Calculations on TaTi (No. 164) (2:2 superlattice) with vdW-DF-C09 yield a V/N of 17.4 A^3/atom.
Calculations on Pt₂InGaSi₂ (No. 115) (1:1 superlattice) with HSE06 yield a D(E) averaged from about 0.4 eV below to about 0.4 eV above EF of 0.265 states/eV per atom.
With PBEsol, we obtain for Co₆AlGa (No. 123) (1:1 superlattice) a volumetric mass density of 8.439 g/cm³, a mean nearest-neighbor separation of 2.472 Å, a length of lattice vector a of 3.632 Å, a unit-cell parameter c of 6.717 Å, an average distance from Ga to its 12 nearest neighbors of 2.507 Å and an average distance from Al to its 12 nearest neighbors of 2.503 Å.
With AK13, we obtain for Cd₂Hg₂SeTe₃ (No. 156) (2:2 superlattice) an effective mass of electrons of 0.08 m0.
As measured, ZnO (P63mc) has a volume of 11.90 Å³/atom (298 K, diffraction). Calculations on B1 ZnO with vdW-DF yield a V/N of 10.5 A^3/atom.
With PBEsol, we obtain for Pb₃SnSeSTe₂ (No. 6) (2:2 superlattice) a median photon energy of the optical transitions of 2.022 eV.
Calculations on Al₂NbVO₈ (No. 216) (1:1 superlattice) with PET-MAD-S 1.6 (machine-learned potential) yield a bulk modulus K of 193 GPa.
Calculations on a 2D slab of BSe (bilayer, parallel stacking, Se over Se) with r²SCAN+D3(BJ) yield a conduction band minimum below the vacuum level of 2.95 eV.
Calculations on ZrMoMgC (No. 186) with LDA yield a calculated bandgap of 0.00 eV.
Calculations on LaScPd2Ga2 (P-3m1) with PET-OMAD-S (machine-learned potential) yield a Voigt–Reuss–Hill shear modulus of 18.96 GPa, a modulus of elasticity (Hill average) of 53.14 GPa, a C11 of 160.5 GPa, a C12 of 96.05 GPa, a C13 of 61.53 GPa and a C33 of 95.83 GPa.
Calculations on Sr2AuBi (Fm-3m) with PBEsol yield a hole effective mass mh* harmonically averaged over directions of 0.107 m0.
With PBEsol+DMFT, we obtain for FePtCo2Pd8 (Pm) a maximum dynamically screened moment of a d shell in the paramagnetic state of 2.969 μ_B and an instantaneous d-shell moment (maximum over sites) of 3.079 μ_B.